compound & space group & case & functional & remark & result & measured \\
\hline
Fe2CaP2 & I4/mmm & (101) surface, 7.1 Å thick & vdW-DF & doubtful & mean density of states in a window of roughly ±0.2 eV centred on E_F 1.083 states/eV per atom & - \\
rock-salt LiCl & - & - & PET-OMat-S (machine-learned potential) & - & G_VRH 20.50 GPa; Hill-averaged Young's modulus 50.71 GPa; c11 51.39 GPa; c12 22.44 GPa; c44 25.89 GPa; Poisson's ratio from the Hill-averaged bulk and shear moduli 0.237 & shear modulus 19.26 GPa (rock salt, 295 K, Hill average of single-crystal constants, ultrasonic pulse), Young's modulus 47.97 GPa (NaCl structure, polycrystal, 298 K, Voigt-Reuss-Hill average of single-crystal constants, from single-crystal elastic constants), C11 49.27 GPa (single crystal, 295 K), C12 22.81 GPa (B1, single crystal, 298 K, adiabatic), C44 24.6 GPa (rock-salt, single crystal, 298 K), Poisson's ratio 0.217 (rock salt, 300 K, Hill average of single-crystal constants, ultrasonic pulse) \\
ordered Sn0.75Ge0.25Se2 & P-3m1 & isolated sheet, 1-layer-thick film & PBE+D3(BJ) & - & avg. NN distance r_NN 2.647 angstrom; out-of-plane distance between the outermost atoms 3.215 angstrom; cell length a 7.539 angstrom & - \\
SnNaN & P6_3mc & - & r2SCAN meta-GGA & - & cell length a 3.333 angstrom; lattice constant c 10.86 angstrom & a = 3.331, c = 10.892 Å (220 K, diffraction) \\